{"compound": "nitratine (NaNO3)", "space_group": "R-3c", "method": "HSE03", "computed energy band gap [eV]": 4.69}
{"compound": "buetschliite (K2CaC2O6)", "system": "biaxial ε∥ = -3%, (10-10) plane", "measured": "unstrained K2CaC2O6 (R-3m): highest zone-centre phonon 1401 cm⁻¹ (Raman spectroscopy)", "method": "DFT (PBEsol)", "remark": "without LO-TO splitting", "highest Γ-point phonon frequency [cm⁻¹]": 1435}
{"compound": "InAlPAs", "space_group": "Pmm2", "method": "DFT (PBE)", "E_f [eV atom⁻¹]": -0.38}
{"compound": "half-Heusler TaFeSb", "space_group": "F-43m", "method": "MS2", "average volume per atom [Å³ per atom]": 16.9}
{"compound": "NaLiC2", "space_group": "Imm2", "method": "PBE+D4", "remark": "without LO-TO splitting", "highest Γ-point phonon frequency [cm⁻¹]": 1865}
{"compound": "4H-Ag", "space_group": "P63/mmc", "system": "+2.4% biaxial strain in the (0001) plane", "measured": "unstrained Ag (P63/mmc): volume 18.04 Å³/atom (diffraction)", "method": "GFN1-xTB (tight binding)", "average volume per atom [Å³ per atom]": 19.3}
{"compound": "Cr2As", "space_group": "P4/nmm", "system": "biaxial ε∥ = +2%, (001) plane", "method": "PET-OMat-S (machine-learned potential)", "total energy per atom referenced to zero strain [meV/atom]": 6.158, "average in-plane normal stress (+ tensile, − compressive) [GPa]": 2.774}
{"compound": "MgCdS2", "space_group": "R-3m", "system": "-2.4% uniaxial strain along [11-20]", "method": "PBE+D4", "average volume per atom [Å³ per atom]": 18.5}
{"compound": "Fe4Co3Ni", "space_group": "Pmm2", "system": "biaxial ε∥ = -1%, (010) plane", "method": "EAM (force field)", "average volume per atom [Å³ per atom]": 11.2}
{"compound": "berndtite (SnS2)", "space_group": "P-3m1", "system": "+1% strain along [1-100], no Poisson relaxation", "measured": "unstrained SnS2 (CdI2 type, P-3m1): smallest direct gap 2.88 eV (single crystal, forbidden direct transitions, optical absorption)", "method": "GW (G0W0 from PBE)", "computed lowest direct bandgap [eV]": 2.477}
{"compound": "Zr5Sn3O", "space_group": "P6_3/mcm", "method": "DFT (PBEsol)", "density of states within about 0.4 eV of the Fermi energy [states/eV per atom]": 0.526}
{"compound": "TiMo2", "space_group": "Fmmm", "system": "[010] axis strained uniaxially by +2%", "method": "PET-OMAD-S (machine-learned potential)", "average volume per atom [Å³ per atom]": 15.5}